Simulation summary

Formula  Space group  System  Functional  Remark  Result  measured
GaSbTa2O8  P2  -  SCAN  doubtful: it includes the strain energy of another functional's geometry  mixing energy relative to SbTaO4 and GaTaO4 in the Pnc2 structure 39.13 meV/atom  -
SrZn3Al  I4mm, No. 107  -  HSE06  -  formation energy from the elements -0.2 eV atom⁻¹  -
Sc5Al3N8  P4mm  -  r²SCAN+D3(BJ)-ATM  -  formation energy from the elements -1.9 eV atom⁻¹  -
LaRh2AsP  I4mm, No. 107  -  HSE06  -  calculated electronic band gap 0.0 eV  -
chalcopyrite AgInS2  I-42d, No. 122  ε_[100] = -1%, uniaxial  PBEsol  -  V/N 24 Å^3/atom  unstrained AgInS2 (I-42d): volume 24.16 Å³/atom (diffraction)
PdPtGe2S4Se2  Cm, No. 8  -  HSE06  -  calculated electronic band gap 2.0 eV  -
Ga2Al3P2Sb3  R3m, No. 160  at 6 GPa  PBEsol  -  frequency of the lowest Γ-point optical mode (negative values denote imaginary frequencies) 29.82 cm^-1  -
Hf2CrN3  Immm, No. 71  -  PBEsol  -  V/N 11 Å^3/atom  -
NbTa2C2  R-3m  -  PBEsol  -  frequency of the lowest Γ-point optical mode (negative values denote imaginary frequencies) 107.3 cm^-1  -
Hf2TaSn  Cmcm  -  MS0  -  formation energy from the elements -0.3 eV atom⁻¹  -
BaZnOS  P63mc, No. 186  -  GW (G0W0@HSE06)  -  calculated electronic band gap 4.2 eV  BaZnOS (Cmcm): band gap 3.9 eV (powder, diffuse reflectance)
LaSn  Cmcm  -  SG4  -  V/N 31 Å^3/atom  -